Simulation summary

Compound & Space group & Case & Functional & Mean atomic volume [Å3/atom] & expt. \\
\hline
ScBN2 & Pmn2_1, orthorhombic & - & LDA & 8 & - \\
Al3ScLa2S9 & Cmmm, orthorhombic & pressure: 6 GPa & PBE & 19 & - \\
Co4GeSi3 & R3 & +1% uniaxial strain along [1-100] & PBE & 11 & - \\
ordered In0.5Al0.5P0.5As0.5 & Pmm2, orthorhombic & +1% strain applied along the [100] axis & PBEsol & 24 & - \\
MoTa & Cmmm, orthorhombic & +1.6% biaxial strain parallel to (001) & PBE & 17 & - \\
CeLi2As2 & P-3m1, trigonal & - & PBE & 22 & - \\
ordered In0.5Ga0.25Al0.25P & Cm, monoclinic & -3% biaxial strain parallel to (001) & GFN1-xTB (tight binding) & 23 & - \\
BaLiAs & P-6m2, hexagonal & - & PW91 & 27 & - \\
TaTiWC3 & Imm2 & - & MACE-MPA-0 (machine-learned potential) & 11 & - \\
Ge2Sb2Se2Te3 & Cm & +2.4% biaxial strain in the (001) plane & MACE-MPA-0 (machine-learned potential) & 31 & - \\
ordered ZnS0.5Se0.5 & R3m, rhombohedral & - & LDA & 20 & - \\
PbCl2-type barium bromide & - & - & PBEsol & 33 & volume = 33.90 Å³/atom (diffraction) \\
ZrMoO6 & Pmm2 & - & PBEsol & 15 & - \\
Nb4Ta2C3N3 & P3m1, trigonal & - & LDA & 11 & - \\
TaW & Cmme & - & EAM (force field) & 17 & - \\
Cu5Ni & P4/mmm, tetragonal & - & RPBE & 12 & - \\
MgSnN2 (magnesium tin nitride) & P3m1, trigonal & - & PBEsol & 14 & - \\
ordered Ta0.5Nb0.5C & P-3m1, trigonal & - & PBEsol & 11 & - \\
K2CO3 (potassium carbonate) & P6_3/mmc, hexagonal & - & r2SCAN & 16 & K2CO3 (P21/c): volume = 15.66 Å³/atom (diffraction) \\
Al2CaGe2 & P-3m1, trigonal & - & PBEsol & 21 & volume = 21.68 Å³/atom (293 K, diffraction) \\
SnSiGe2 & P3m1 & +0.75% biaxial strain in the (0001) plane & MS2 & 25 & - \\
ordered Ge0.375Si0.625 & R3m, rhombohedral & - & PET-MAD-S 1.6 (machine-learned potential) & 21 & - \\
VHfO4 & I-4m2, tetragonal & input structure: Imm2 & MACE-MPA-0 (machine-learned potential) & 13 & - \\
NbTi2Zr4N7 & R-3m, rhombohedral & +0.5% biaxial strain parallel to (0001) & PBE & 11 & - \\